Calculated properties

* SrCa4Au2 (space group P21/m): r2SCAN meta-GGA nearest neighbours (Ca–Au) 2.99 Å, nearest neighbours (Sr–Au) 3.21 Å
* cubic Ti<sub>2</sub>MnCu (space group Fm-3m): r2SCAN meta-GGA volume 13.6 Å³/atom
* orthorhombic Nb1 Pt4 V1 (space group Pmmm, no. 47): r2SCAN meta-GGA electrons per atom (filled shells, Nb 4d) 4.1, band centre from the Fermi level (filled shells, Nb 4d) -3.05 eV, electrons per atom (filled shells, V 3d) 3.8, band centre from the Fermi level (filled shells, V 3d) -1.91 eV, electrons per atom (filled shells, Pt 5d) 8.9, band centre from the Fermi level (filled shells, Pt 5d) -3.75 eV
* orthorhombic Ag<sub>2</sub>Nb<sub>3</sub>AsS<sub>6</sub> (space group Amm2): r2SCAN meta-GGA field gradient Vzz (Ag) 7.17 ×10²¹ V/m², field gradient's asymmetry (Ag) 0.87, field gradient Vzz (As) 35.2 ×10²¹ V/m², field gradient's asymmetry (As) 0.17, quadrupole coupling size (As) 265 MHz, highest NQR line (As) 133 MHz
* WMoSe4 (space group Cmm2): HSE06 hybrid DFT computed least direct gap 1.86 eV, computed band gap with spin-orbit coupling 1.45 eV, computed least direct gap with spin-orbit coupling 1.63 eV; vs expt.: Mo0.5W0.5Se2 (monolayer, P63/mmc): optical gap = 1.57 eV (monolayer, 300 K, photoluminescence); WMoSe4 (alloy, P63/mmc): smallest direct gap = 1.6 eV (80 K, reflectance)
* orthorhombic manganese aluminate (space group Imma): r2SCAN+U shifted to the HSE06 gap refractive index at long wavelengths 1.80, electronic permittivity 3.24, refractive index at 589 nm 1.82, birefringence at long wavelengths 0.013, birefringence at 589 nm 0.016, Abbe number 48; vs expt.: MnAl2O4 (spinel, Fd-3m): refractive index = 1.8 (at 589 nm)
* Ca2Au7Al3 (space group P2/m): r2SCAN meta-GGA states at the Fermi level per eV per atom of its element (Ca 3d) 0.36, states at the Fermi level per eV per atom of its element (Au 5d) 0.093, states at the Fermi level per eV per atom of its element (Al 3p) 0.53
* rhombohedral Ba<sub>3</sub>Bi<sub>2</sub>O<sub>8</sub> (space group R-3m): r2SCAN meta-GGA shear modulus 20.5 GPa, Young's modulus 55.9 GPa, Poisson ratio 0.36, density 6.59 g/cm³, hydrostatic bulk modulus 62.4 GPa, universal anisotropy index 1.5
* tetragonal Mg<sub>4</sub>CdS<sub>5</sub> (space group I-4m2): r2SCAN shifted to the HSE06 gap refractive index at long wavelengths 2.03, electronic permittivity 4.11, refractive index at 589 nm 2.09, birefringence at long wavelengths 0.006, birefringence at 589 nm 0.006, Abbe number 21
* Y4C5 (space group Pbam): r2SCAN meta-GGA mean interband ε2 from 800 to 2500 nm 11
* tetragonal NpCl<sub>4</sub>F (space group I4/m): r2SCAN+rVV10 shifted to the HSE06 gap onset of direct absorption at 1 per μm 2.78 eV, computed onset above band gap 0.03 eV, onset of direct absorption at 10 per μm 3.53 eV, direct absorption at 589 nm 0.00 per μm, efficiency of an ideal solar cell 0.5 μm thick by direct absorption 4.6 %
* hexagonal Cr<sub>4</sub>ZnGeC<sub>2</sub> (space group P-6m2): r2SCAN meta-GGA field gradient Vzz (Zn) -10.2 ×10²¹ V/m², field gradient's asymmetry (Zn) 0.00, quadrupole coupling size (Zn) 30.2 MHz, highest NQR line (Zn) 9.07 MHz, field gradient Vzz (Ge) -19.9 ×10²¹ V/m², field gradient's asymmetry (Ge) 0.00
* Eu2YTaO7 (space group Cmcm): r2SCAN shifted to the HSE06 gap refractive index at long wavelengths 1.99, electronic permittivity 3.98, refractive index at 589 nm 2.04, birefringence at long wavelengths 0.110, birefringence at 589 nm 0.134, Abbe number 27
* monoclinic gallium phosphate (space group Cc): r2SCAN meta-GGA gap slope with pressure 30.6 meV/GPa, computed gap slope with log volume -1.00 eV, hydrostatic bulk modulus 32.7 GPa
* tetragonal Zr<sub>2</sub>Pd<sub>3</sub>Au (space group P4mm): r2SCAN meta-GGA elastic constant (C11) 215 GPa, elastic constant (C12) 150 GPa, elastic constant (C13) 118 GPa, elastic constant (C33) 285 GPa, elastic constant (C44) 61.1 GPa, elastic constant (C66) 98.2 GPa
* tetragonal CaRhSiN (space group P4/nmm): r2SCAN meta-GGA formation energy -1.19 eV/atom
* triclinic C<sub>10</sub>H<sub>16</sub>ClN<sub>2</sub>S<sub>4</sub>Sb (space group P-1): r2SCAN+rVV10 electron mass (at 8° from a) 1.3 m_e, electron mass (at 8° from the normal to the ac plane) 3.5 m_e, electron mass (at 3° from c) 7.5 m_e
* monoclinic Li1 Ni1 Pa1 Se3 (space group P2_1/m, no. 11): r2SCAN shifted to the HSE06 gap computed onset above band gap 0.05 eV, onset of direct absorption at 10 per μm 0.99 eV, direct absorption at 589 nm 40 per μm, efficiency of an ideal solar cell 0.5 μm thick by direct absorption 26.0 %
* monoclinic Li<sub>4</sub>Ni<sub>5</sub>Co<sub>3</sub>O<sub>16</sub> (space group Cm): r2SCAN+U energy above hull 67 meV/atom, density 4.94 g/cm³
* Fe5Rh (space group P4/mmm): r2SCAN meta-GGA reflectance (450 nm) 54 %, reflectance (550 nm) 56 %, reflectance (633 nm) 54 %, reflectance (650 nm) 54 %
* rhombohedral Na<sub>2</sub>AgPbCl<sub>6</sub> (space group R3): r2SCAN+rVV10 volume 25.5 Å³/atom
* tetragonal CdAu<sub>2</sub>O<sub>4</sub> (space group I4<sub>1</sub>/a): HSE06 hybrid DFT computed band gap 2.97 eV
* tetragonal Ag<sub>2</sub>PdF<sub>4</sub> (space group I4/mmm): r2SCAN meta-GGA elastic constant (C11) 62.9 GPa, elastic constant (C12) 42.1 GPa, elastic constant (C13) 40.3 GPa, elastic constant (C33) 63.6 GPa, elastic constant (C44) 3.0 GPa, elastic constant (C66) 14.2 GPa
* Cu4Zn3 (space group R-3): r2SCAN meta-GGA wavelength (dip in reflectance) 450 nm, reflectance (dip in reflectance) 21 %